PtSiS (space group Pca2₁)
functional: r²SCAN
volume per atom: 16.3 A^3/atom

PbCdSnSe₃ (space group Imm2)
functional: GGA-PBEsol
calculated bandgap: 0.00 eV

OsFeNi4 (space group Pmmm)
functional: GGA-PBEsol
total magnetic moment per atom: 0.64 μB per atom

alpha-NbO2 (space group I41/a)
functional: PBEsol+DMFT
largest paramagnetic-state d-shell local moment at long times: 0.006 Bohr magnetons
largest equal-time local magnetic moment of any d shell: 1.397 Bohr magnetons

Ti₉Al₃C₂N (space group P3̄m1)
functional: GGA-PBEsol
volume per atom: 14.0 A^3/atom

Ti₆In₂N (space group P3̄m1)
functional: HSE03
volume per atom: 16.1 A^3/atom

cinnabar-type CdTe, +2.4% shear strain between [11-20] and [0001]
functional: Stillinger-Weber (force field)
energy relative to the unstrained structure: 0.122 meV/atom
shearing stress (τ): -0.004 GPa

Co₂NiPd (space group P2₁/m), on the lattice of Co2NiCu
functional: r²SCAN
total magnetic moment per atom: 1.15 μB per atom

white tin (Sn)
functional: revTPSS
volume per atom: 26.7 A^3/atom
lab value: volume 27.05 Å³/atom (diffraction)

HfGaS2 (space group R-3m)
functional: WC
electronic density of states near the Fermi level (within about 0.2 eV): 0.453 states/eV per atom
mean carrier speed at the Fermi energy: 5.457 10⁵ m/s

PbZn₄S₃Se₂ (space group Imm2)
functional: HSE
calculated bandgap: 1.82 eV

Ti₂MnPd₂CoAl₂ (space group P4̄m2)
functional: HISS
remark: doubtful
total magnetic moment per atom: 0.24 μB per atom

In₄GaSb₅ (space group I4̄)
functional: r2SCAN+SOC
heat of formation: -0.24 eV atom⁻¹

BaSrIrMg (space group R3m), +2.4% biaxial strain in the (0001) plane
functional: r²SCAN
volume per atom: 38.6 A^3/atom

octafluoronaphthalene (C₁₀F₈)
functional: r2SCAN+D3(BJ)
calculated direct gap E_g,dir: 3.257 eV

PdCo₂Sn₄ (space group C2/m), +1.6% biaxial strain in the (100) plane
functional: r²SCAN
a: 12.42 Å
cell length b: 4.180 Å
c lattice constant: 5.244 Å
crystallographic density D_x: 8.797 g/cm3
⟨d_NN⟩: 2.647 Å
minimum first-shell coordination distance d_min of Sn: 2.635 Å